Computed values

NbPI (No. 187) / PBE+D3(BJ) / D(E) averaged from about 0.2 eV below to about 0.2 eV above EF 0.956 states/eV per atom
ZrPdGeSi (No. 6) / PW91 / D(E) averaged from about 0.2 eV below to about 0.2 eV above EF 0.517 states/eV per atom
CoPtSn4 (No. 123) / PBE / D(E) averaged from about 0.2 eV below to about 0.2 eV above EF 0.340 states/eV per atom
ReSTe (No. 187) / LDA / D(E) averaged from about 0.2 eV below to about 0.2 eV above EF 0.886 states/eV per atom
BaHfAsBi (No. 160) / SCAN / D(E) averaged from about 0.2 eV below to about 0.2 eV above EF 0.249 states/eV per atom / mean carrier speed at the Fermi energy 5.800 10⁵ m/s
HfMoSe2Te2 (No. 10) / PBEsol (remark: doubtful: it relaxed to a cell whose proportions differ from the given one's by over 8%) / D(E) averaged from about 0.2 eV below to about 0.2 eV above EF 0.638 states/eV per atom
Ti3VSi4 (No. 47), (010) in-plane biaxial strain of +3% / WC (remark: doubtful: the average over energy may be far from the value at the Fermi level itself, and can even change the other way) / D(E) averaged from about 0.2 eV below to about 0.2 eV above EF 0.721 states/eV per atom
Ag2PdSn (No. 6) / r2SCAN+rVV10 / D(E) averaged from about 0.2 eV below to about 0.2 eV above EF 0.347 states/eV per atom
Sc3InO4Se2 (No. 38) / PBEsol / D(E) averaged from about 0.2 eV below to about 0.2 eV above EF 0.080 states/eV per atom
hexagonal tantalum disilicide / r2SCAN / D(E) averaged from about 0.2 eV below to about 0.2 eV above EF 0.330 states/eV per atom / Voigt–Reuss–Hill shear modulus 157.0 GPa / Hill-averaged Young's modulus 371.8 GPa / structural energy difference relative to the P6422 form 0.00 meV per atom / νH 0.184 / polycrystalline longitudinal sound velocity 6.673 km s⁻¹ [measured: shear modulus 151 GPa (295 K, resonant ultrasound spectroscopy), Young's modulus 359 GPa (295 K, resonant ultrasound spectroscopy), Poisson's ratio 0.19 (295 K, resonant ultrasound spectroscopy)]
ScTi3N4 (Pm-3m), on the lattice of ScAl3N4 / LDA / D(E) averaged from about 0.2 eV below to about 0.2 eV above EF 0.363 states/eV per atom
PdTe2 (palladium ditelluride) (No. 164) / PBE / D(E) averaged from about 0.2 eV below to about 0.2 eV above EF 0.465 states/eV per atom / mean carrier speed at the Fermi energy 7.070 10⁵ m/s
Cu2AuIn (F-43m), at 16 GPa / PBE / D(E) averaged from about 0.2 eV below to about 0.2 eV above EF 0.246 states/eV per atom / mean carrier speed at the Fermi energy 13.28 10⁵ m/s
Ta2NbW2C5 (No. 166), P = 10 GPa / LAK / D(E) averaged from about 0.2 eV below to about 0.2 eV above EF 0.288 states/eV per atom
TiMoTe4 (P-6m2) / LDA / D(E) averaged from about 0.2 eV below to about 0.2 eV above EF 0.352 states/eV per atom
simple cubic elemental silicon, P = 10 GPa / LAK / D(E) averaged from about 0.2 eV below to about 0.2 eV above EF 0.359 states/eV per atom / mean carrier speed at the Fermi energy 13.82 10⁵ m/s